DFT results

## BePbSTe in No. 160, at p = 0.5 GPa
r2SCAN results
density: 6.568 g/cm³
average nearest-neighbor distance: 2.560 Å
mean bond length between the Be site and its 6 nearest neighbours: 2.723 Å

## Ni₁₂CoFe₃ in No. 123
EAM (force field) results
bulk elastic modulus: 165 GPa

## TiZrC₂ in No. 164
PBEsol+SOC results
computed energy gap: 0.00 eV

## La₃Se₄ in No. 166
r2SCAN+rVV10 results
ΔH_f: -2.18 eV atom⁻¹
measured: La3Se4 (I-43d): formation enthalpy -1340 kJ/mol, or -1.984 eV/atom (298 K)

## Li₂Cu₂Pd in No. 166
r2SCAN+D3(BJ) results
computed energy gap: 0.00 eV

## Al₂NbTi₃ in No. 123
HSE06 results
electronic DOS in a window of about ±0.2 eV centered on the Fermi energy: 0.496 states/eV per atom

## HfCdN₂ in No. 141
vdW-DF-cx results
effective mass of electrons: 0.20 m0

## TiMnIrSn in F-43m
r2SCAN results
unit cell dimension a: 6.202 Å
density: 11.52 g/cm³
average nearest-neighbor distance: 2.685 Å

## Ta₁₀Si₆C in No. 162
vdW-DF-cx results
remark: doubtful: it includes the strain energy of another functional's geometry
ΔH_f: -0.66 eV atom⁻¹

## Sn2V2SSe7 in P3m1, on the lattice of Ti2V2SSe7
r2SCAN+D3(BJ) results
magnetization M: 0.17 μB/atom

## Li5MnPt6 in Immm, on the lattice of Mg5MnPt6
r2SCAN+rVV10 results
magnetization M: 0.37 μB/atom

## V2Ir3Zn in P4/mmm, at 4.5 GPa
LDA results
electronic DOS in a window of about ±0.2 eV centered on the Fermi energy: 0.887 states/eV per atom

## SrKSb in No. 194
MACE-MPA-0 (machine-learned potential) results
polycrystalline shear modulus in the Voigt-Reuss-Hill approximation: 14.36 GPa
Young's modulus E in the Hill approximation: 35.74 GPa
C11: 39.32 GPa
C12: 17.40 GPa
C13: 13.99 GPa
C33: 40.05 GPa

## C5H4N2O2 in P21/m, -1% uniaxial strain along [010]
rVV10 results
computed min. direct gap: 2.708 eV

## cristobalite-type GeO₂ in No. 92, biaxially strained by +0.8% in the (100) plane
HSE06 results
c lattice constant: 7.276 Å
density: 3.655 g/cm³
average nearest-neighbor distance: 1.736 Å
shortest Ge nearest-neighbour distance: 1.736 Å
maximum first-shell Ge–neighbour separation r_max: 1.739 Å
relative change in the (100) interplanar spacing: -0.176 %
measured: unstrained GeO2 (phase not stated): density 4.228 g/cm³ (298 K); unstrained GeO2 (α-cristobalite type, P41212): a = 4.99, c = 7.06 Å

## TiHfS₃Se in No. 8
r2SCANh results
computed energy gap: 0.97 eV

## Mn₄Mg₂Se₄TeS in No. 8
LDA results
magnetization M: 1.67 μB/atom

## CrCs₂Br₆ in No. 225
WC results
magnetization M: 0.25 μB/atom

## Hg₂CdMgTe₄ in No. 121
optB88-vdW results
ΔH_f: -0.41 eV atom⁻¹

## LaFe2Sn in P63/mmc
PBEsol results
lowest optical phonon frequency at Γ (imaginary shown as negative): -62.84 cm⁻¹

## CoIr₂Nb in No. 123
LDA results
remark: doubtful: it includes the strain energy of another functional's geometry
ΔH_f: -0.49 eV atom⁻¹

## Ta2VSnSe8 in P3m1
HSE06 results
computed energy gap: 0.00 eV

## In4Al3Sb4As3 in Imm2
PET-OMat-S (machine-learned potential) results
volume per atom: 30.8 Å3/atom

## Mn2CuF6 in P42/mnm
PBE+U results
volume per atom: 13.0 Å3/atom

## HfZrSe₂Te₂ in No. 10, under uniaxial strain of +3% in the [100] direction, other dimensions fixed
r2SCAN+rVV10 results
strain energy: 2.336 meV per atom
uniaxial stress (+ tensile, − compressive): 0.811 GPa

## CsFeF6 in R-3m
r2SCAN results
volume per atom: 17.0 Å3/atom

## Al₃CoNb₂ in No. 166
r2SCAN results
density: 6.139 g/cm³
average nearest-neighbor distance: 2.581 Å
unit cell dimension a: 5.104 Å
c lattice constant: 11.71 Å
mean bond length between the Nb site and its 16 nearest neighbours: 2.963 Å

## MoBiN₃ in No. 40
HSE06 results
computed energy gap: 1.35 eV

## C₁₀H₁₂P₂O₄ in No. 2
HSEsol results
computed energy gap: 4.71 eV

## IrTa₂ in No. 139, ε_[001] = +2%, uniaxial
LDA results
electronic DOS in a window of about ±0.2 eV centered on the Fermi energy: 0.909 states/eV per atom
Fermi-surface average of v_F: 4.010 10⁵ m/s

## AgGaS2 in R-3m
r2SCAN+rVV10 results
volume per atom: 20.1 Å3/atom
measured: AgGaS2 (I-42d): volume 21.30 Å³/atom (diffraction)

## Ru₂As₃Bi in No. 6
HSE12 results
onset energy of strong light absorption (abs. coeff. 10/μm): 1.516 eV
reflectance (589 nm): 47.21 %
refractive index at a wavelength of 589 nm: 4.978
extinction coefficient at 589 nm: 1.407
refractive index at a wavelength of 193 nm: 1.625
extinction coefficient at 193 nm: 3.117